Simulation summary

RbYTe$_{2}$O$_{6}$ (Pnma) was studied in BLYP, where its a equals 14.394 Å, its cell length b equals 6.143 Å and its lattice parameter c equals 9.366 Å. In the lab, it shows a = 13.728, b = 6.041, c = 8.632 Å (298 K, diffraction, on the paper's own axes).
ZnDyCsTe$_{3}$ (Cmcm) was studied in r2SCANh, where its a equals 4.415 Å, its cell length b equals 17.088 Å and its lattice parameter c equals 11.689 Å. In the lab, it shows a = 4.384, b = 16.709, c = 11.619 Å (153 K, diffraction, on the paper's own axes).
Within r2SCAN meta-GGA, Bi$_{4}$Si$_{3}$O$_{12}$ (I$\bar{4}$3d) is found to have an a of 10.311 Å. Experimentally, Bi4Si3O12 (I-43d) has a = 10.27 Å (eulytite).
Within HSE06+D3, AlB2-type MnB$_{2}$ (P6/mmm) is found to have an a of 3.003 Å and a lattice parameter c of 3.067 Å. Measurements on MnB2 (P6/mmm) find a = 3.008 Å (C32).
Within rVV10, SbSeI (Pnma) is found to have an a of 8.854 Å, a cell length b of 4.212 Å and a lattice parameter c of 10.683 Å. Measurements on it find a = 8.708, b = 4.131, c = 10.422 Å (on the paper's own axes).
Within DFT (PBE), Cr$_{5}$Ge$_{3}$ (I4/mcm) is found to have an a of 9.378 Å and a lattice parameter c of 4.750 Å. As measured, it has a = 9.41, c = 4.783 Å (D8_m (W5Si3 type)).
Within HSEsol, D024 Pd$_{3}$Hf is found to have an a of 5.569 Å and a lattice parameter c of 9.143 Å. Experiment gives it a = 5.595, c = 9.192 Å (diffraction).
Ta$_{2}$NiO$_{6}$ (P4$_{2}$/mnm) was studied in PBE+U, where its a equals 4.787 Å and its lattice parameter c equals 9.189 Å. As measured, Ta2NiO6 (P42/mnm) has a = 4.7, c = 9.1 Å (trirutile).
fluorite CdF$_{2}$ (Fm$\bar{3}$m) was studied in r2SCAN+rVV10, where its a equals 5.365 Å. When it is measured, a = 5.39 Å (cF12).
Within BEEF-vdW, tetragonal SrC2 (I4/mmm) is found to have an a of 4.151 Å and a lattice parameter c of 6.837 Å. Measurements on it find a = 4.1, c = 6.68 Å (C11, CaC2 type).
WCaO$_{4}$ (I4$_{1}$/a) was studied in r2SCAN meta-GGA, where its a equals 5.241 Å and its lattice parameter c equals 11.345 Å. Experimentally, it has a = 5.243, c = 11.376 Å (scheelite, single crystal, single-crystal X-ray diffraction).
Within BEEF-vdW, MoPt2-type Pt$_{2}$V is found to have an a of 2.759 Å, a cell length b of 3.825 Å and a lattice parameter c of 8.470 Å. Experiment gives it a = 2.724, b = 8.302 Å (X-ray powder diffraction, on the paper's own axes).